Calculations on orthorhombic calcium iridate (Cmcm) with r²SCAN yield a magnetic moment of 0.20 μB per atom. As measured, it has a saturation moment per atom of 0.008 μB (polycrystal, 5 K, SQUID magnetometry).
With LDA, we obtain for Heusler Pd2HfIn a magnetic moment of 0.00 μB per atom.
With HSE06, we obtain for orthorhombic Rh2Si (Pnma) a magnetic moment of 0.12 μB per atom.
Calculations on hcp holmium (P6_3/mmc) with vdW-DF-cx (remark: 4f moments left out) yield a magnetic moment of 0.00 μB per atom. Measurements on Ho (P63/mmc) find a saturation moment per atom of 10.3 μB (observed saturation moment).
Calculations on BaTm2CuO5 (Pnma) with HSE06 (remark: in its own antiferromagnetic order; 4f moments left out) yield a magnetic moment of 0.00 μB per atom.
Calculations on NiO (Fm-3m) with HSE06+D3 (remark: D3 may have made this false; in its own antiferromagnetic order) yield a magnetic moment of 0.00 μB per atom.
With MS2, we obtain for spinel mercury chromium selenide a magnetic moment of 0.86 μB per atom. Experiment gives it a saturation moment per atom of 0.8 μB (spinel).
Calculations on hexagonal PbTaSe2 (P-6m2) with rev-vdW-DF2 yield a magnetic moment of 0.00 μB per atom.
Calculations on NaYbS2 (R-3m) with HSEsol (remark: in its own antiferromagnetic order) yield a magnetic moment of 0.00 μB per atom. Experiment gives it a saturation moment per atom of 0.4 μB (in a saturating field, in the basal plane, high-field magnetization).
With vdW-DF3-opt2, we obtain for LiFePO4 (Pnma) (remark: in its own antiferromagnetic order) a magnetic moment of 0.00 μB per atom. Experiment gives LiFePO4 (Pnma) a saturation moment per atom of 0.6286 μB (orthorhombic olivine, single crystal, in a saturating field, 5 K, pulsed-field magnetization).
With PBE+D3, we obtain for Fe2B2O5 (P-1) (remark: D3 may have made this false; in its own antiferromagnetic order) a magnetic moment of 0.00 μB per atom.
With SCAN, we obtain for FeB-type lanthanum monosilicide a magnetic moment of 0.17 μB per atom.
With LAK, we obtain for rock-salt CrN (Fm-3m) (remark: in its own antiferromagnetic order) a magnetic moment of 0.00 μB per atom.
With rVV10, we obtain for orthorhombic Ba3Gd2P4S16 (Pbcn) (remark: in its own antiferromagnetic order) a magnetic moment of 0.00 μB per atom.
With optB88-vdW, we obtain for MoPt2-type VPt2 a magnetic moment of 0.00 μB per atom.
Calculations on MnV2O4 (Fd-3m) with r2SCAN+rVV10 yield a magnetic moment of 0.43 μB per atom. In the lab, it shows a saturation moment per atom of 0.3 μB (spinel, 4.2 K).